When USi2 (I41/amd) is measured, a = 3.98 Å (X-ray diffraction).
Task: estimate the PBEsol result for α-uranium disilicide.
Answer: a 3.861 angstrom and length of lattice vector c 14.057 angstrom

Q: What does HSE06 give for Eu2O2(SO4) (space group C2/c)?
A: The a is 13.831 angstrom, the b lattice parameter is 4.179 angstrom, the length of lattice vector c is 8.110 angstrom and the β is 107.44 degrees.

Experimentally, CdEuGeSe4 (Ama2) has a = 10.752, b = 10.627, c = 6.674 Å (293 K, X-ray diffraction, on the paper's own axes).
Task: estimate the r2SCAN+D4 result for CdEuGeSe₄ (space group Ama2).
Answer: a 10.684 angstrom, b lattice parameter 10.567 angstrom and length of lattice vector c 6.701 angstrom

When Bi6Cu3S10I (Pnma) is measured, a = 17.476, b = 4.008, c = 27.391 Å (296 K, diffraction, on the paper's own axes).
Task: estimate the MS2 result for Bi6Cu3S10I (space group Pnma).
Answer: a 17.413 angstrom, b lattice parameter 3.980 angstrom and length of lattice vector c 27.324 angstrom

When Sr2SnSe5 (P21212) is measured, a = 12.028, b = 16.541, c = 8.611 Å (293 K, diffraction, on the paper's own axes).
Task: estimate the r2SCAN+D4 result for the strontium tin selenide Sr₂SnSe₅ (space group P2₁2₁2).
Answer: a 12.137 angstrom, b lattice parameter 16.693 angstrom and length of lattice vector c 8.660 angstrom

Experimentally, Na2S (Fm-3m) has a = 6.539 Å (antifluorite).
Task: estimate the revPBE+D3 result for antifluorite disodium sulfide.
Answer: a 6.419 angstrom

As measured, FeO4Sb2 (P42/mbc) has a = 8.609, c = 5.917 Å (tetragonal).
Task: estimate the HSE06 result for FeO₄Sb₂ (space group P4₂/mbc).
Answer: a 8.712 angstrom and length of lattice vector c 5.921 angstrom

In experiments on SbSBr (Pnma), a = 8.2, b = 3.95, c = 9.7 Å (diffraction, on the paper's own axes).
Task: estimate the PBEsol result for SbSBr (space group Pnma).
Answer: a 8.147 angstrom, b lattice parameter 3.912 angstrom and length of lattice vector c 9.893 angstrom

Experimentally, AgAlTe2 (I-42d) has a = 6.309, c = 11.85 Å (chalcopyrite, 298 K).
Q: What does HSE06 give for AgAlTe₂ (silver aluminium telluride) (space group I4̄2d)?
A: The a is 6.384 angstrom and the length of lattice vector c is 12.092 angstrom.

When YAg2 (I4/mmm) is measured, a = 3.701, c = 9.201 Å (MoSi2 type).
Q: What does optB86b-vdW give for YAg2 (space group I4/mmm)?
A: The a is 3.705 angstrom and the length of lattice vector c is 9.168 angstrom.

As measured, LuRh2 (Fd-3m) has a = 7.412 Å (C15 Cu2Mg type).
Task: estimate the PBE result for LuRh₂ Laves phase.
Answer: a 7.478 angstrom

Experimentally, V6O13 (C2/m) has a = 11.922, b = 3.68, c = 10.138 Å (on the paper's own axes).
Task: estimate the BLYP result for V6O13 (space group C2/m).
Answer: a 12.045 angstrom, b lattice parameter 3.692 angstrom, length of lattice vector c 10.460 angstrom and β 100.72 degrees